First-principles data

| compound | symmetry | system | theory | remark | calculated Eg^dir [eV] | experiment |
|---|---|---|---|---|---|---|
| Ru2ZnO6 | P42/mnm | (001) surface, 9.1 Å film | HSE12s | doubtful | 0.334 | - |
| CdZnS₂ | P4̄m2, no. 115 | - | HSE06 | - | 2.501 | - |
| HgGe₂S₂ | R3̄m, no. 166 | (112̄0) facet, 3.6 Å thick film | SCAN+rVV10 | - | 0.674 | - |
| Hg₃S₂Se | Cc, no. 9 | (0 1 0) facet, 19.0 Å thick film | HSE06 | - | 0.789 | - |
| lead diselenide (PbSe₂) | Pa3̄, no. 205 | - | HSE06 | - | 1.218 | - |
| Cs2SnCl2I2 | I4/mmm | (100) surface, 8.3 Å film | HSE06 | - | 2.729 | bulk Cs2SnCl2I2 (I4/mmm): optical gap 2.62 eV |
| In₅N₂As₂Sb | R3m, no. 160 | (112̄0) facet, 4.0 Å thick film | r2SCAN | - | 1.562 | - |
| AuAsO₄ | I4̄, no. 82 | (1 0 0) facet, 9.0 Å thick film | HSEsol+SOC | - | 3.338 | - |
| Rb₂LiRhBr₆ | P3̄m1, no. 164 | (101̄0) facet, 18.9 Å thick film | HSE12s+SOC | - | 3.290 | - |
| SrInBF₆ | P1, no. 1 | - | HSE06 | - | 3.884 | - |
| InAlTe₃ | P2₁/c, no. 14 | (0 1 0) facet, 8.1 Å thick film | HSE12+SOC | - | 2.053 | - |
| MgTeMoO₆ | P2₁2₁2, no. 18 | ultrathin sheet, N = 2 layers | optB86b-vdW | - | 3.181 | - |
| CaHgO₂ | R3̄m, no. 166 | (112̄0) facet, 3.6 Å thick film | LDA | - | 3.011 | - |
| barium copper sulfur fluoride (BaCuSF) | - | film, in (100) orientation,, thickness of about 8 Å, with substitution of the outermost F by H | r2SCAN | - | 1.969 | - |
| ScBiO3 | Pnma | - | SOGGA | - | 2.891 | - |
| RbAuSe | Cmcm, no. 63 | - | HSE06 | - | 2.866 | - |